Calculated properties

* indium telluride (In2Te) in Cmcm, no. 63, -1% (100) biaxial strain: vdW-DF-cx average DOS within approximately ±0.2 eV of the Fermi level 0.400 states/eV per atom, energy relative to the unstrained structure 0.850 meV/atom, average in-plane stress (σxx + σyy)/2 (tensile > 0) -0.490 GPa
* NbAgNi4 intermetallic in F-43m, no. 216: GGA-PBEsol average DOS within approximately ±0.2 eV of the Fermi level 0.676 states/eV per atom, G_VRH 103.4 GPa, VRH-averaged elastic modulus E 268.4 GPa, elastic constant C11 335.0 GPa, elastic constant C12 164.2 GPa, elastic constant C44 117.5 GPa
* ScCu4Cd intermetallic in F-43m, no. 216, lattice fixed to that of ScCu4In: TM average DOS within approximately ±0.2 eV of the Fermi level 0.505 states/eV per atom
* YZnGa intermetallic in P63mc, no. 186, pressure: 4 GPa: WC average DOS within approximately ±0.2 eV of the Fermi level 0.169 states/eV per atom
* SbSc2Se in P4/mmm, no. 123: r²SCAN average DOS within approximately ±0.2 eV of the Fermi level 0.465 states/eV per atom, ⟨vF⟩ 5.468 10⁵ m/s, G_VRH 47.08 GPa, VRH-averaged elastic modulus E 117.2 GPa, elastic constant C11 133.5 GPa, elastic constant C12 69.89 GPa
* tetrataenite (FeNi), +3% [100] uniaxial strain, lateral dimensions fixed: r2SCAN+SOC average DOS within approximately ±0.2 eV of the Fermi level 0.683 states/eV per atom, max. atomic spin moment ms 2.968 μB, largest single-atom μ_orb (magnitude) 0.049 μB [experiment: unstrained FeNi (alloy, Fm-3m): ordered moment 2.6 μB (for Fe, neutron diffuse scattering)]
* LaZnSi in P-6m2: LDA average DOS within approximately ±0.2 eV of the Fermi level 0.902 states/eV per atom, ⟨vF⟩ 2.909 10⁵ m/s
* barium zinc tin silicide (BaZnSnSi2) in I-4m2, no. 119: HSE03 average DOS within approximately ±0.2 eV of the Fermi level 0.321 states/eV per atom